r2SCAN+rVV10 predicts that the (001) surface of CdS (space group P4/nmm) has an IE (semilocal DFT) of 6.51 eV and an electron affinity Eea calculated with a semilocal XC functional of 5.10 eV. In experiments on CdS (P63mc), the ionisation energy is 7.26 eV (photoemission) and the electron affinity is 4.5 eV (approximate value).